Comparing methods with experiment: volume

### BaTm2Se4 (Pnma)
| source | value | notes |
|---|---|---|
| r2SCAN | 28.17 Å³/atom | calculated |
| r2SCAN+rVV10 | 27.72 Å³/atom | calculated |
| lab | 27.75 Å³/atom | 110 K, diffraction |

### tetragonal K2SnCl6
| source | value | notes |
|---|---|---|
| PET-OMat-S (machine-learned potential) | 30.33 Å³/atom | calculated |
| PBEsol | 27.24 Å³/atom | calculated |
| MACE-MPA-0 (machine-learned potential) | 30.36 Å³/atom | calculated |
| r2SCAN | 27.87 Å³/atom | calculated |
| PBE | 30.15 Å³/atom | calculated |
| lab | 27.61 Å³/atom | diffraction |

### NaNbO3 (Pmc21)
| source | value | notes |
|---|---|---|
| r2SCAN+rVV10 | 11.71 Å³/atom | calculated |
| r2SCAN | 11.89 Å³/atom | calculated |
| PBE | 12.33 Å³/atom | calculated |
| lab | 12.28 Å³/atom | diffraction |

### C5H10BrN3O (P-1)
| source | value | notes |
|---|---|---|
| r2SCAN+rVV10 | 9.72 Å³/atom | calculated |
| lab | 10.03 Å³/atom | 295 K, diffraction |

### Cs3Sb2(NO3)3F6 (C2/c)
| source | value | notes |
|---|---|---|
| r2SCAN | 18.11 Å³/atom | calculated |
| lab | 18.16 Å³/atom | diffraction |

### KAl2Br7 (P21/c)
| source | value | notes |
|---|---|---|
| r2SCAN+rVV10 | 33.13 Å³/atom | calculated |
| lab | 34.86 Å³/atom | diffraction |

### PbMnO(BO3) (Pnma)
| source | value | notes |
|---|---|---|
| r2SCAN+U+rVV10 | 12.15 Å³/atom | calculated |
| PBEsol | 12.07 Å³/atom | calculated |
| r2SCAN+U | 12.49 Å³/atom | calculated |
| r2SCAN | 12.42 Å³/atom | calculated |
| lab | 12.16 Å³/atom | diffraction |
| lab | 12.30 Å³/atom | 299 K, diffraction |

### Rb2AgI3 (Pnma)
| source | value | notes |
|---|---|---|
| r2SCAN+rVV10 | 40.8 Å³/atom | calculated |
| HSEsol | 40.9 Å³/atom | calculated |
| lab | 41.90 Å³/atom | diffraction |

### tetragonal LaOF (P4/nmm)
| source | value | notes |
|---|---|---|
| MACE-MPA-0 (machine-learned potential) | 16.44 Å³/atom | calculated |
| r2SCAN | 16.14 Å³/atom | calculated |
| PBEsol | 15.69 Å³/atom | calculated |
| HSE06 | 16.1 Å³/atom | calculated |
| LDA | 15.47 Å³/atom | calculated |
| lab | 16.32 Å³/atom | diffraction |

### RbPrSe2 (R-3m)
| source | value | notes |
|---|---|---|
| PBE | 33.85 Å³/atom | calculated |
| MACE-MPA-0 (machine-learned potential) | 33.96 Å³/atom | calculated |
| CHGNet 0.3.0 (machine-learned potential) | 34.08 Å³/atom | calculated |
| PBEsol | 31.51 Å³/atom | calculated |
| r2SCAN+rVV10 | 32.74 Å³/atom | calculated |
| lab | 32.34 Å³/atom | 153 K, diffraction |

### pyrargyrite (Ag3SbS3) (R3c)
| source | value | notes |
|---|---|---|
| HSE06 | 23.68 Å³/atom | calculated |
| PET-OMat-S (machine-learned potential) | 23.59 Å³/atom | calculated |
| PBEsol | 21.32 Å³/atom | calculated |
| r2SCAN | 22.82 Å³/atom | calculated |
| r2SCAN+rVV10 | 23.24 Å³/atom | calculated |
| lab | 21.91 Å³/atom | diffraction |
| lab | 21.94 Å³/atom | diffraction |

### Cs3Re3S4I4 (Fm-3m)
| source | value | notes |
|---|---|---|
| r2SCAN+rVV10 | 35.18 Å³/atom | calculated |
| lab | 35.50 Å³/atom | diffraction |